Calculated properties

CuMnP in P4/nmm (-1.2% uniaxial strain parallel to [100]) was studied in GGA-PBE, where its magnetization M equals 0.00 μB/atom.

Within CHGNet 0.3.0 (machine-learned potential), LuNi4Sn in F-43m (under biaxial strain of +1.5% in the (001) plane) is found to have a strain energy per atom of 1.827 meV atom⁻¹ and an average in-plane stress (tensile positive) of 1.519 GPa.

A free-standing 2D crystal of ordered Sn0.5Ge0.5Bi2Se4 (under an in-plane biaxial strain of +1.2%) was studied in SCAN (remark: doubtful: the k-mesh, or the interpolation on it, may be too coarse), where its work function Φ equals 5.81 eV.

Within PET-OMat-S (machine-learned potential), CdZnSSe in R3m is found to have a cell volume per atom of 24.8 Å³/atom.

Within GGA-PBE, HfTi3O8 in C2/m (-1.6% uniaxial strain along [001]) is found to have a largest Ti–ligand distance in the first coordination shell of 2.036 Å and an average lateral strain of 0.571 %.

Within rigid-ion Morse (force field), ordered Mg0.5Zn0.5O in Cmmm (under biaxial strain of +0.8% in the (001) plane) is found to have a strain energy per atom of 0.486 meV atom⁻¹ and an average in-plane stress (tensile positive) of 0.814 GPa.

2H-SnS2 in P-3m1 (-1.6% biaxial strain in the (0001) plane) was studied in PBE+D3(BJ), where its cell volume per atom equals 22.1 Å³/atom.

Within GGA-PBE, Ba2RuTaO6 in P4/mmm (under biaxial strain of +1% in the (001) plane) is found to have a magnetization M of 0.12 μB/atom.

Within GGA-PBEsol, CoAg in P-6m2 (under biaxial strain of -2% in the (11-20) plane) is found to have a density of states N(E) averaged over approximately EF ± 0.2 eV of 1.186 states/eV per atom, a ⟨vF⟩ of 2.900 10⁵ m/s, a spin polarization near the Fermi level of -74.75 %, a max. atomic spin moment ms of 1.725 Bohr magnetons and an average in-plane stress (tensile positive) of -4.728 GPa.

Within GGA-PBEsol, Sc3Y3AlN7 in Cm is found to have a cell volume per atom of 12.2 Å³/atom.

Within rSCAN, ZrSe2 in Fm-3m is found to have a cell volume per atom of 23.7 Å³/atom.

Within GGA-PBEsol, ordered Cd0.5Zn0.5S in P3m1 (-3.6% uniaxial strain parallel to [1-100]) is found to have a cell length a of 3.844 Å, a unit-cell edge length c of 6.560 Å, a mass per unit volume of 4.663 g cm⁻³, an average nearest-neighbor distance ⟨dNN⟩ of 2.359 Å, a smallest first-neighbour distance of zinc of 2.310 Å and a largest Zn–ligand distance in the first coordination shell of 2.374 Å.

WN2 in Fd-3m was studied in r²SCAN, where its cell volume per atom equals 25.8 Å³/atom. In the lab, WN2 (R-3m) shows a volume of 13.18 Å³/atom (diffraction).

Within GGA-PBEsol, TaC in P63/mmc is found to have a density of states N(E) averaged over approximately EF ± 0.2 eV of 0.416 states/eV per atom and a ⟨vF⟩ of 6.411 10⁵ m/s.

Within GGA-PBE, ordered Sn0.2Ge0.8Te in I4/mmm (under 6 GPa pressure) is found to have a cell length a of 4.173 Å, a unit-cell edge length c of 29.43 Å, a mass per unit volume of 6.786 g cm⁻³, an average nearest-neighbor distance ⟨dNN⟩ of 2.900 Å, a smallest first-neighbour distance of tellurium of 2.876 Å and a largest Te–ligand distance in the first coordination shell of 3.042 Å.

TaSiC2 in R3m was studied in PET-OMAD-S (machine-learned potential), where its formation energy equals 0.06 eV per atom.